Calculated properties

compound  symmetry  case  observed  theory  result
Ti4SnO10  P-1, no. 2  -  -  HSE06  calculated VBM–CBM gap 3.45 eV
Sc11Ni4Al9  Cmmm, no. 65  -  -  r²SCAN  bandwidth of hyperbolic dispersion 0.00 eV; chroma in the L*a*b* color space 2; CIELAB lightness 78; CIE a* 1; b* 1; smallest eigenvalue of the plasma frequency tensor 1.51 eV
PbAs2O6  P-31m, no. 162  -  -  r²SCAN  bulk modulus K 130 GPa
ordered AlSb0.5As0.5  I-42d, no. 122  -  -  phonons at Γ and the response to a field (r2SCAN+rVV10)  total (electronic + ionic) dielectric constant passed to AMSET 11.0; effective polar phonon energy 45 meV
Fe3Sn  P6_3/mmc, no. 194  -  volume = 13.98 Å³/atom (diffraction)  OFR2  volume 13.6 Å3/atom
La7PBr12  R-3, no. 148  -  -  r2SCAN+rVV10  calculated density 4.75 g/cm³; energy relative to competing phases 26 meV per atom; cohesion energy 4.61 eV/atom
NaFe2Mo2O8(OH)·H2O  Cm, no. 8  -  -  r²SCAN  calculated density 3.95 g/cm³; energy relative to competing phases 28 meV per atom; cohesion energy 4.90 eV/atom
Nb2Rh5  Cmmm  (151) surface  -  r²SCAN  surface energy per unit area 2.58 J/m²
ScGaO3  P63cm  -  -  HSE06, on the structure from r2SCAN, of the electrons alone, at long wavelengths  HSE06 birefringence 0.010; refractive index n (HSE06) 1.969
SrTa4O11  P6_322, no. 182  -  -  r²SCAN  bulk modulus K 188 GPa
Sc2Mo  I4/mmm, no. 139  wavelength: 633, thickness: 10  -  PBEsol  b* -4; chroma in the L*a*b* color space 5; planar-surface αs 40 %; visible light transmittance of a film 10 nm thick 27 %; bandwidth of hyperbolic dispersion 0.00 eV; reflectance contrast between polarisations at 633 nm 14 points
AlCrW2O8  P2/c, no. 13  -  -  r2SCAN+U  bulk modulus K 231 GPa
PtTe  R-3m, no. 166  -  -  Eliashberg theory (on r2SCAN's linear response, with PBEsol's spin-orbit correction)  r2SCAN λ⟨ω²⟩ with spin-orbit correction where applied 65 meV²; electron-phonon-coupling-weighted log-average phonon energy 9.5 meV
MgAl2GeN4  I-42m, no. 121  -  -  TASK  calculated offset of the lowest direct gap above the band gap from the TASK meta-GGA 0.00 eV
CrZn5  Cmmm  -  -  r2SCAN, quasi-harmonic to first order  αV/3 at 300 K (r2SCAN) 21.4 ×10⁻⁶ K⁻¹; mode-averaged Grüneisen parameter at 300 K calculated with the r²SCAN functional 2.06; thermal pressure coefficient αK_T at 300 K calculated with r²SCAN 5.80 MPa/K
SrSn3Se4  Pm, no. 6  -  -  r²SCAN  bulk modulus K 25 GPa